Formula; Symmetry; System; Functional; Remark; Result; measured
Fe₃NiSi; P2₁3; +2.4% biaxial strain parallel to (001); PBEsol; -; volume 11 Å³ per atom; -
Al₈CoY₂; P4/mmm; -; r2SCAN+rVV10; -; formation energy -0.5 eV per atom; -
GeHfO₈Si₂; P1; -; r²SCAN; -; "density 6.066 g/cm³; mean distance to the nearest neighbour 1.784 Å; lattice constant a 4.904 Å; lattice constant b 5.123 Å; lattice constant c 9.666 Å"; -
AlIn₃N₆Sc₂; Fmmm; shear strain of +0.75% between the [010] and [001] directions; r²SCAN; -; "energy relative to the unstrained cell 0.320 meV/atom; shear stress 1.170 GPa"; -
Pt2SSe3; Cm; -; PBE; doubtful; density of states within about 0.2 eV of the Fermi level 0.161 states/eV per atom; -
GeS; -; two-dimensional structure, uniaxially strained by +1.5% along a shortest lattice vector, transverse dimensions unchanged; HSE06@PBE; -; calculated smallest direct gap 2.693 eV; -
Ga₃InO₆; Cm; -; HSE06@PBE; -; calculated band gap 2.9 eV; In0.5Ga1.5O3 (alloy, monoclinic beta-Ga2O3 type (dominant), C2/m): band gap = 4.55 eV (film)
CoNi₂Pd; R3m; -; PBEsol; -; "density 10.10 g/cm³; mean distance to the nearest neighbour 2.464 Å; lattice constant a 2.558 Å; lattice constant c 24.60 Å; mean distance from the Co site to its 12 nearest neighbours 2.538 Å"; -